Simulation summary

* B1 silicon carbide: DFT (PBEsol) volume 8.2 Å³/atom; vs experiment: SiC (R3m): volume 10.36 Å³/atom (diffraction)
* MoCo9 (P-6m2, #187), +1.6% (0001) biaxial strain: EAM (force field) volume 12.0 Å³/atom
* MnFe3Ge8 (C222, #21), [010] axis strained uniaxially by -1%: DFT-LDA volume 13.3 Å³/atom
* ScAl3C3 (P63/mmc, #194): DFT-LDA volume 11.3 Å³/atom; vs experiment: volume 11.68 Å³/atom (diffraction)
* PdIn4 (C2/m): DFT (PBEsol) volume 22.5 Å³/atom
* Mg3InAlO6 (R3m, #160), under 10 GPa: DFT (PBEsol) volume 11.1 Å³/atom
* Fe2Co2MnNi (P4/mmm): DFT (PBE) volume 11.7 Å³/atom
* InScN2 (Cm, #8): r2SCAN meta-GGA volume 14.9 Å³/atom